At the PET-OMat-S (machine-learned potential) level, Mn2Bi2O3Se2 in I4/mmm (remark: not the ground state) shows a cell volume per atom of 17.9 Å³/atom.
According to HSE06@PBE, a 2D form of Sn2CO2 (+6% biaxial strain in its plane) has a calculated VBM–CBM gap of 1.98 eV.
According to LDA, Hf2S3Se in P3m1 (+3.38% shear strain between [0001] and [11-20]) (remark: doubtful) has a conduction-band effective mass of 0.59 mₑ.
At the PBEsol level, WHfO5 in Pmc21 shows a density of 6.131 g/cm3, an average nearest-neighbor distance ⟨dNN⟩ of 1.843 Å, a unit-cell parameter a of 3.525 Å, a cell length b of 11.31 Å, a unit-cell parameter c of 6.008 Å and an average Hf-site bond length (4 nearest neighbors) of 1.959 Å.
According to LDA, BaGe (barium monogermanide) in P63/mmc (started as NiAs type) (remark: doubtful) has a unit-cell parameter a of 4.036 Å.
At the MACE-MPA-0+D3(BJ) (machine-learned potential) level, tetragonal BaTiO3 in P4mm (-1% biaxial strain in the (110) plane) shows a cell volume per atom of 12.8 Å³/atom. In the lab, unstrained BaTiO3 (P4mm) shows a volume of 12.86 Å³/atom (diffraction).
At the PBEsol level, ZrCdAu6Se6 in R3 (remark: without LO-TO splitting) shows a highest-frequency Γ mode without LO–TO splitting of 235 1/cm.
At the r2SCAN level, AlGa2In2P5 in C222 shows a cell volume per atom of 22.4 Å³/atom.